DFT results

Experimentally, unstrained GeO2 (hexagonal, α-quartz type, P3121) has a density of 4.228 g/cm³. Experimentally, unstrained GeO2 (trigonal, C8 type, P3121) has a = 4.972, c = 5.684 Å. LDA gives alpha-quartz GeO₂ (P3₁21) (+1.2% biaxial strain in the (0001) plane) a cell parameter a of 4.935 angstrom, a c-axis lattice parameter of 5.612 angstrom, a ρ of 4.403 g/cm^3, an average nearest-neighbor distance of 1.755 angstrom, a shortest O–neighbor distance in the first coordination shell of 1.755 angstrom and a distance from O to its farthest first-shell neighbor of 1.761 angstrom. r²SCAN predicts that monoclinic Mo₃TaCN (Cm) has a cell parameter a of 10.06 angstrom, a lattice parameter b of 2.945 angstrom, a c-axis lattice parameter of 5.174 angstrom, a ρ of 10.88 g/cm^3, an average nearest-neighbor distance of 2.114 angstrom and a lattice parameter β (conventional cell) of 99.80 °. r²SCAN+D3(BJ) predicts that hexagonal titanium molybdenum sulfide TiMoS₄ (P-6m2) (-3% biaxial strain in the (0001) plane) has a cell parameter a of 3.146 angstrom, a c-axis lattice parameter of 12.28 angstrom, a ρ of 4.292 g/cm^3, an average nearest-neighbor distance of 2.388 angstrom, a shortest Ti–neighbor distance in the first coordination shell of 2.381 angstrom and a distance from Ti to its farthest first-shell neighbor of 2.381 angstrom. In experiments on YNbO4 (C2/c), the density is 5.52 g/cm³. PBE predicts that orthorhombic yttrium niobium oxide YNbO₄ (Cmmm) has a cell parameter a of 6.931 angstrom, a lattice parameter b of 7.163 angstrom, a c-axis lattice parameter of 3.237 angstrom, a ρ of 5.081 g/cm^3 and an average nearest-neighbor distance of 2.030 angstrom. PBE+U gives orthorhombic rubidium iron indium fluoride RbFeInF₆ (Imma) a cell parameter a of 7.481 angstrom, a lattice parameter b of 7.940 angstrom and a c-axis lattice parameter of 11.08 angstrom. r²SCAN predicts that hexagonal titanium aluminum carbide Ti₃Al₃C₅ (P6₃/mmc) has a cell parameter a of 3.213 angstrom, a c-axis lattice parameter of 26.20 angstrom, a ρ of 4.035 g/cm^3, an average nearest-neighbor distance of 2.052 angstrom, a shortest Al–neighbor distance in the first coordination shell of 1.855 angstrom and a distance from Al to its farthest first-shell neighbor of 2.034 angstrom. PBEsol gives trigonal gold copper chloride AuCu₂Cl₃ (P3m1) a cell parameter a of 3.636 angstrom, a c-axis lattice parameter of 20.75 angstrom, a ρ of 6.015 g/cm^3 and an average nearest-neighbor distance of 2.247 angstrom. Experiment gives RuAs2 (Pnnm) a = 5.428, b = 6.183, c = 2.969 Å (diffraction, on the paper's own axes) and a density of 8.25 g/cm³ (marcasite, from X-ray cell). LDA gives marcasite-type RuAs₂ (Pnnm) a cell parameter a of 5.406 angstrom, a lattice parameter b of 6.141 angstrom, a c-axis lattice parameter of 2.954 angstrom, a ρ of 8.498 g/cm^3 and an average nearest-neighbor distance of 2.423 angstrom. PBEsol predicts that trigonal ordered Ga₀.₅Al₀.₅N (P3m1) (+2% uniaxial strain along [0001]) has a cell parameter a of 3.135 angstrom, a c-axis lattice parameter of 15.58 angstrom, a ρ of 4.684 g/cm^3, an average nearest-neighbor distance of 1.920 angstrom, a shortest N–neighbor distance in the first coordination shell of 1.909 angstrom and a distance from N to its farthest first-shell neighbor of 1.982 angstrom. PBEsol predicts that SnGe3 (R3m) has a cell parameter a of 4.170 angstrom, a c-axis lattice parameter of 20.49 angstrom, a ρ of 5.434 g/cm^3, an average nearest-neighbor distance of 2.507 angstrom, a shortest Ge–neighbor distance in the first coordination shell of 2.454 angstrom and a distance from Ge to its farthest first-shell neighbor of 2.647 angstrom. PBEsol predicts that monoclinic NiRuGeSi (P2₁) (-1% uniaxial strain along [010]) has a cell parameter a of 4.652 angstrom, a lattice parameter b of 4.589 angstrom, a c-axis lattice parameter of 4.710 angstrom, a ρ of 8.604 g/cm^3, an average nearest-neighbor distance of 2.397 angstrom and a shortest Si–neighbor distance in the first coordination shell of 2.402 angstrom. PBE+U predicts that orthorhombic GdNiPb intermetallic (Pnma) has a cell parameter a of 7.303 angstrom, a lattice parameter b of 4.586 angstrom and a c-axis lattice parameter of 7.857 angstrom. When Ni6BSi2 (P-62m) is measured, a = 6.105, c = 2.875 Å (Fe2P type (C22)). PBEsol predicts that hexagonal Ni₆BSi₂ (P-62m) has a cell parameter a of 6.082 angstrom, a c-axis lattice parameter of 2.811 angstrom, a ρ of 7.730 g/cm^3 and an average nearest-neighbor distance of 2.214 angstrom. When SrTiO3 (Pm-3m) is measured, the density is 5110 kg/m³ (298 K). PBEsol gives SrTiO3 (P4mm) a cell parameter a of 3.890 angstrom, a c-axis lattice parameter of 3.905 angstrom, a ρ of 5.157 g/cm^3, an average nearest-neighbor distance of 2.074 angstrom and a shortest interatomic distance involving Ti of 1.883 angstrom. PBE+D3(BJ) predicts that trigonal ordered HfS₀.₅Se₁.₅ (P3m1) has a cell parameter a of 3.686 angstrom, a c-axis lattice parameter of 12.00 angstrom, a ρ of 7.360 g/cm^3, an average nearest-neighbor distance of 2.623 angstrom, a shortest S–neighbor distance in the first coordination shell of 2.540 angstrom and a distance from S to its farthest first-shell neighbor of 2.540 angstrom. PBE+D3(BJ) predicts that orthorhombic ordered W₀.₅Mo₀.₅Se₂ (Pmmn) has a cell parameter a of 3.279 angstrom, a lattice parameter b of 12.76 angstrom, a c-axis lattice parameter of 5.680 angstrom, a ρ of 8.326 g/cm^3, an average nearest-neighbor distance of 2.529 angstrom and a shortest Mo–neighbor distance in the first coordination shell of 2.528 angstrom. PBEsol predicts that trigonal Al₃In₂YSc₃N₉ (P31m) has a cell parameter a of 5.421 angstrom, a c-axis lattice parameter of 7.693 angstrom, a ρ of 5.601 g/cm^3 and an average nearest-neighbor distance of 2.152 angstrom. PBE predicts that orthorhombic CrAuAg intermetallic (Cmcm) has a cell parameter a of 8.570 angstrom, a lattice parameter b of 5.024 angstrom and a c-axis lattice parameter of 9.520 angstrom. As measured, Mo3P (I-42m) has a = 9.794, c = 4.827 Å (α-V3S type) and a density of 9.087 g/cm³ (X-ray). PBEsol gives Mo3P (I-42m) a cell parameter a of 9.742 angstrom, a c-axis lattice parameter of 4.801 angstrom, a ρ of 9.296 g/cm^3, an average nearest-neighbor distance of 2.453 angstrom, a shortest Mo–neighbor distance in the first coordination shell of 2.423 angstrom and a distance from Mo to its farthest first-shell neighbor of 3.165 angstrom. When YNiGe3 (Cmmm) is measured, a = 4.054, b = 21.52, c = 4.062 Å (orthorhombic SmNiGe3-type, 300 K, Cmmm setting, powder x-ray diffraction with Si reference, on the paper's own axes). PBE gives orthorhombic yttrium nickel germanide YNiGe₃ (Cmmm) a cell parameter a of 4.096 angstrom, a lattice parameter b of 21.70 angstrom and a c-axis lattice parameter of 4.105 angstrom. PBE+U gives Ba5Co2SbO10 (P1) a cell parameter a of 5.650 angstrom, a lattice parameter b of 5.650 angstrom and a c-axis lattice parameter of 10.47 angstrom. PBEsol predicts that Sn4SiGe3 (Cm) (+1.5% biaxial strain in the (001) plane) has a cell parameter a of 16.18 angstrom, a lattice parameter b of 4.341 angstrom, a c-axis lattice parameter of 7.392 angstrom, a ρ of 5.235 g/cm^3, an average nearest-neighbor distance of 2.571 angstrom and a shortest Si–neighbor distance in the first coordination shell of 2.480 angstrom. r²SCAN gives monoclinic Nb₂W₂Mo intermetallic (Cm) (-3% biaxial strain in the (001) plane) a cell parameter a of 12.80 angstrom, a lattice parameter b of 4.418 angstrom, a c-axis lattice parameter of 2.901 angstrom, a ρ of 13.28 g/cm^3, an average nearest-neighbor distance of 2.690 angstrom and a shortest W–neighbor distance in the first coordination shell of 2.693 angstrom. PBE+D3(BJ) predicts that trigonal ordered InTe₀.₂₅Se₀.₂₅S₀.₅ (P3m1) has a cell parameter a of 4.021 angstrom, a c-axis lattice parameter of 33.10 angstrom, a ρ of 5.231 g/cm^3 and an average nearest-neighbor distance of 2.642 angstrom. As measured, SnSe2 (P-3m1) has a = 3.811 Å (CdI2 type (C6)) and a density of 6.01 g/cm³ (trigonal). PBE+D3(BJ) predicts that CdI2-type SnSe₂ has a cell parameter a of 3.841 angstrom, a c-axis lattice parameter of 6.002 angstrom, a ρ of 5.989 g/cm^3 and an average nearest-neighbor distance of 2.732 angstrom. PBEsol predicts that rhombohedral ordered FeGe₀.₂₅Si₀.₇₅ (R3) (-1% biaxial strain in the (0001) plane) has a cell parameter a of 6.236 angstrom, a c-axis lattice parameter of 7.832 angstrom, a ρ of 7.182 g/cm^3, an average nearest-neighbor distance of 2.281 angstrom, a shortest Fe–neighbor distance in the first coordination shell of 2.268 angstrom and a distance from Fe to its farthest first-shell neighbor of 2.766 angstrom. PBEsol gives tetragonal MnFeCo₆ intermetallic (P4/mmm) a cell parameter a of 3.470 angstrom and a c-axis lattice parameter of 6.912 angstrom. PBE gives rhombohedral Dy₂PrFe₆Ni₃ intermetallic (R-3m) a cell parameter a of 5.055 angstrom and a c-axis lattice parameter of 25.05 angstrom. Measurements on La2TiO5 (Pnma) find a = 10.97, b = 3.93, c = 11.37 Å (diffraction, on the paper's own axes). Measurements on unstrained La2TiO5 (Pnma) find a density of 5500 kg/m³. r²SCAN gives orthorhombic lanthanum titanium oxide La₂TiO₅ (Pnma) (+0.8% uniaxial strain along [100]) a cell parameter a of 11.12 angstrom, a lattice parameter b of 3.920 angstrom, a c-axis lattice parameter of 11.39 angstrom, a ρ of 5.428 g/cm^3, an average nearest-neighbor distance of 2.075 angstrom and a shortest Ti–neighbor distance in the first coordination shell of 1.788 angstrom. r²SCAN+rVV10 gives trigonal AlBP₂ (P-3m1) a cell parameter a of 3.194 angstrom, a c-axis lattice parameter of 12.50 angstrom, a ρ of 2.999 g/cm^3 and an average nearest-neighbor distance of 2.183 angstrom. PBE predicts that orthorhombic ordered ZnS₀.₂Se₀.₆Te₀.₂ (Imm2) has a cell parameter a of 4.084 angstrom, a lattice parameter b of 4.085 angstrom, a c-axis lattice parameter of 28.72 angstrom, a ρ of 5.013 g/cm^3, an average nearest-neighbor distance of 2.477 angstrom and a shortest Se–neighbor distance in the first coordination shell of 2.486 angstrom. PBE predicts that tetragonal lanthanum nickel tin germanide LaNi₂SnGe (I4mm) has a cell parameter a of 4.342 angstrom, a c-axis lattice parameter of 10.29 angstrom, a ρ of 7.667 g/cm^3 and an average nearest-neighbor distance of 2.585 angstrom.